DFT results

1. C1 N2 Nb1 Ta2(010) (Amm2), 4.6-Å-thick slab: r²SCAN avg. NN distance r_NN 2.001 Å, film thickness (nucleus to nucleus) 3.729 Å, minimum atomic pair distance r_min 1.955 Å
2. As1 P1 Si1 Zn1(11-20) (R3m), 5.7-Å-thick slab: PET-OMat-S (machine-learned potential) surface energy 0.65 J/m^2
3. Ga2 In1 O6 Sc1 (P-3m1), Ga-site Al (Al_Ga), 1 out of 6: GGA-PBEsol lattice parameter a 3.300 Å, cell length c 11.85 Å, mean dopant–neighbour distance over the 5 closest atoms 1.868 Å, relative change in volume per atom -0.978 %
4. α-copper indium diselenide(110), 8.3-Å-thick slab: GGA-PBE VBM depth below vacuum 5.01 eV; vs experiment: CuInSe2 (I-42d): ionisation energy 5.65 eV (single crystal, (011) face, photoelectron spectroscopy)
5. Al6 C1 In3 N8 (P1), middle one of the dopant pairs: GGA-PBEsol (remark: doubtful: the reference from which the result counts may be unsound) pair interaction energy (negative = attractive) -0.426 eV
6. zincblende silicon carbide, Si-site Sb (Sb_Si), 1 out of 16: SevenNet-l3i5 (machine-learned potential) energy of substitution 3.09 eV
7. Al6 Co2 Rh1 Ru3(100) (P2/m), 6.2-Å-thick slab: GGA-PBEsol avg. NN distance r_NN 2.492 Å, film thickness (nucleus to nucleus) 4.268 Å, minimum atomic pair distance r_min 2.448 Å
8. Cu4 Si2 Zr3 (P31m), Si-site Al (Al_Si), 1 out of 6: GGA-PBE DOS near E_F (about ±0.4 eV) 0.432 states/eV per atom
9. ordered Hf0.2Zr0.4Ti0.4N (C2/m), neutral missing Ti atom (V_Ti), 30 atoms/cell: PW91 DOS near E_F (about ±0.4 eV) 0.268 states/eV per atom
10. silicon dioxide (SiO2) (I-4), (110)-oriented surface, 12.5-Å-thick slab: DFT-LDA VBM depth below vacuum 8.38 eV; vs experiment: SiO2 (amorphous): ionisation energy 9.4 eV
11. ordered W0.75Mo0.25SeTe (P3m1), Se-site Br (Br_Se) (site 3 of 4), 1 out of 12: PBE+D3(BJ) (remark: doubtful) total spin magnetic moment of the cell 0.364 Bohr magnetons, maximum atom-resolved spin moment 0.065 Bohr magnetons
12. Al2 Ga1 O6 Sc1 (R3): r²SCAN lattice parameter a 4.975 Å, cell length c 13.25 Å
13. tetragonal lanthanum vanadate, vanadium-site Sn (Sn_V), 1 out of 6: r²SCAN+rVV10 (remark: doubtful: it includes the strain energy of another functional's geometry) energy of substitution 6.81 eV
14. alpha-SnSe (Pnma), sheet, 4 layers: DFT-LDA electron affinity 4.01 eV; vs experiment: SnSe (orthorhombic (GeS-type, Pnma)): electron affinity 4.03 eV ((100) face, photoemission plus optical absorption)
15. ZrTiN2 (R-3m), neutral Ti vacancy, 28-atom cell: GGA-PBEsol DOS near E_F (about ±0.4 eV) 0.291 states/eV per atom
16. ordered InP0.5As0.5(11-20) (P3m1), 6.3-Å-thick slab: HSE06@PBE VBM depth below vacuum 5.70 eV